Ba2SrTi3O9 (P4mm, #99), biaxial ε∥ = -2.4%, (001) plane / revPBE / computed Eg: 1.78 eV
LuH2 (Fm-3m, #225), lattice parameters set to LaH2 values / DFT (LDA) / electronic density of states near the Fermi level (within about 0.2 eV): 0.255 states/eV per atom / mean carrier speed at the Fermi energy: 6.058 10⁵ m/s / shear modulus (VRH average): 27.86 GPa / modulus of elasticity (Hill average): 50.50 GPa / elastic constant C11: 53.12 GPa / elastic constant C12: -5.30 GPa
W3MoSe5Te3 (P3m1, #156) / PBE0@PBE (remark: doubtful: the step to a band edge, which was taken from another method's bands, may not hold here) / computed minimum direct energy gap: 1.480 eV
PtNi3Al4 (P4/mmm, #123), biaxial ε∥ = +0.8%, (001) plane / DFT (LDA) / electronic density of states at the Fermi level N(EF): 0.402 states/eV per atom
Hg2ZnS2Se (P3m1, #156), uniaxial strain ∥ [1-100]: -2% / Stillinger-Weber (force field) / strain energy per atom: 2.091 meV per atom / stress along the uniaxial loading direction (positive for tension): -1.345 GPa
BiOF (R-3m, #166), biaxial ε∥ = -2.4%, (0001) plane / WC / computed Eg: 2.85 eV [measured: unstrained BiOF (P4/nmm): band gap = 3.93 eV (powder, diffuse reflectance)]
CdIn2HfO6 (P-6m2) / MACE-MPA-0 (machine-learned potential) / elastic constant C11: 154.7 GPa / elastic constant C12: 200.7 GPa / elastic constant C13: 49.77 GPa / elastic constant C33: 70.10 GPa / elastic constant C44: 29.90 GPa
InGaP2 (Pmn2_1, #31) / DFT-PBE / computed Eg: 0.80 eV [measured: InGaP2 (phase not stated): band gap = 1.8 eV]
BaPd2P2 (P4/mmm, #123) / DFT-PBEsol / direction-averaged ωp: 4.238 eV / bare in-plane plasma frequency ωp,ab: 4.734 eV / Drude plasma frequency for light polarized along c: 3.011 eV / direction-averaged resistivity scaling figure of merit (ρ0λ): 21.94 10⁻¹⁶ Ω m² / resistivity–mean free path product in the basal plane: 17.82 10⁻¹⁶ Ω m² / (ρλ)_c: 40.80 10⁻¹⁶ Ω m²
Pb3Si3C4Ge2 (P3m1, #156), uniaxial strain ∥ [1-100]: -3%, transverse dimensions constant / DFT-PBE / electronic density of states near the Fermi level (within about 0.4 eV): 0.185 states/eV per atom
Ge2V2Te5 (P-3m1, #164) / rev-vdW-DF2 / heat of formation: -0.10 eV atom⁻¹
Cu2SnO4 (I-42m, #121) / DFT-HSE06 / computed Eg: 0.00 eV
InSbSe2Te (R3m) / PBE+D3(BJ) / crystallographic density Dx: 6.310 g/cm³ / average nearest-neighbour interatomic distance: 2.854 Å / a-axis length: 4.121 Å / unit-cell parameter c: 28.02 Å / In-site bond length averaged over the 6 nearest neighbours: 2.898 Å
PtNiGeSi (Pmn2_1, #31), uniaxial strain ∥ [010]: +2% / DFT-PBE / a-axis length: 3.491 Å / length of lattice vector b: 5.705 Å / unit-cell parameter c: 5.905 Å / crystallographic density Dx: 10.01 g/cm³ / average nearest-neighbour interatomic distance: 2.425 Å / distance from nickel to the closest atom in its first coordination shell: 2.381 Å
Ge2Si5C5 (Cm, #8) / DFT-PBE / a-axis length: 14.70 Å / length of lattice vector b: 3.281 Å / unit-cell parameter c: 6.661 Å / crystallographic density Dx: 3.668 g/cm³ / average nearest-neighbour interatomic distance: 1.890 Å / β angle of the conventional unit cell: 103.0 deg
Mo3O (P-31c, #163), under an applied pressure of 1.5 GPa / DFT-PBE / computed Eg: 0.00 eV
rhombohedral perovskite KNbO3 / DFT-r2SCAN / volume per atom: 13.0 A^3/atom [measured: KNbO3 (P4mm): volume = 12.98 Å³/atom (diffraction)]
YSc2N3 (P-3m1, #164), uniaxial strain ∥ [1-100]: -1.6% / DFT-PBE / volume per atom: 12.5 A^3/atom
SrZrPt4 (F-43m), +1.5% biaxial strain in the (110) plane / DFT-PBEsol / crystallographic density Dx: 14.39 g/cm³ / average nearest-neighbour interatomic distance: 2.795 Å / distance from platinum to the closest atom in its first coordination shell: 2.639 Å / distance from Pt to its farthest first-shell neighbor: 2.732 Å / relative change in the (110) interplanar spacing: -1.482 %
ZrCo2 (Fd-3m, #227) / DFT-PBEsol / electronic density of states near the Fermi level (within about 0.2 eV): 1.238 states/eV per atom
hexagonal MnTe, uniaxial strain ∥ [1-100]: -0.5% / DFT-PBEsol / magnetic moment per atom: 0.00 μ_B/atom
In4PAs2Sb (R3m, #160) / PET-OMat-S (machine-learned potential) / heat of formation: -0.17 eV atom⁻¹
Hf2NbNiSi4 (Pm, #6) / DFT-PBE / Nb-site bond length averaged over the 8 nearest neighbours: 2.680 Å
MgAl2 (Cmmm) / EAM (force field) / relative energy vs. I4/mmm ordering: -16.51 meV per atom